First-principles data

r2SCAN+rVV10 run on MgMnIn4Se8 (space group R3m) finished: average volume per atom = 25.5 Å³ per atom
r2SCAN+rVV10 run on C14H14Cl2N4O4 (space group P2_1/c) finished: average volume per atom = 10.0 Å³ per atom
r²SCAN run on Ag6SbO6 (space group P-31c) finished: average volume per atom = 14.2 Å³ per atom
r2SCAN+rVV10 run on Ba6AuP2 (space group C2/m) finished: average volume per atom = 48.1 Å³ per atom
r2SCAN+rVV10 run on RbMgInBi2 (space group I-4m2) finished: average volume per atom = 34.2 Å³ per atom
r²SCAN run on CaLaPd2Zn2 (space group P-3m1) finished: average volume per atom = 21.8 Å³ per atom
r2SCAN+U run on BaPrMn2O6 (space group P4/mmm) finished: average volume per atom = 11.9 Å³ per atom
r2SCAN+rVV10 run on RbLi2PuCl6 (space group R-3) finished: average volume per atom = 29.4 Å³ per atom
r²SCAN run on Ti3VRu2 (space group P4/mmm) finished: average volume per atom = 14.9 Å³ per atom
r²SCAN run on Ba4RuIr2O10 (space group Cmc21) finished: average volume per atom = 14.9 Å³ per atom
r²SCAN run on Mg4AgZn2 (space group R-3m) finished: average volume per atom = 19.4 Å³ per atom
r²SCAN run on K3CdF6 (space group P-1) finished: average volume per atom = 17.8 Å³ per atom
r²SCAN run on KCO2N6 (space group P-1) finished: average volume per atom = 13.0 Å³ per atom
r²SCAN run on changoite (Na2Zn(SO4)2·4H2O) finished: average volume per atom = 9.8 Å³ per atom; vs experiment: volume 9.85 Å³/atom (170 K, diffraction)
r²SCAN run on Pt3AlSi5 (space group C2/c) finished: average volume per atom = 16.0 Å³ per atom
r²SCAN run on VFe4 (space group P4_2/m) finished: average volume per atom = 11.9 Å³ per atom
r²SCAN run on Cs(Cl2)(NO3)2 (space group P-1) finished: average volume per atom = 19.3 Å³ per atom
r2SCAN+rVV10 run on BaPt2Bi2 (space group P2_1/m) finished: average volume per atom = 26.0 Å³ per atom
r2SCAN+rVV10 run on Li2CaThCl8 (space group P-1) finished: average volume per atom = 26.9 Å³ per atom
r²SCAN run on FeNi12Sb3 (space group P4/mmm) finished: average volume per atom = 12.2 Å³ per atom
r²SCAN run on Ru5Rh (space group Amm2) finished: average volume per atom = 13.5 Å³ per atom
r²SCAN run on HfTiNi2Cu2Al2 (space group P-4m2) finished: average volume per atom = 13.5 Å³ per atom
r2SCAN+rVV10 run on C15H11N3O3 (space group Cc) finished: average volume per atom = 9.6 Å³ per atom
r2SCAN+rVV10 run on C22H22N6O4 (space group P-1) finished: average volume per atom = 8.9 Å³ per atom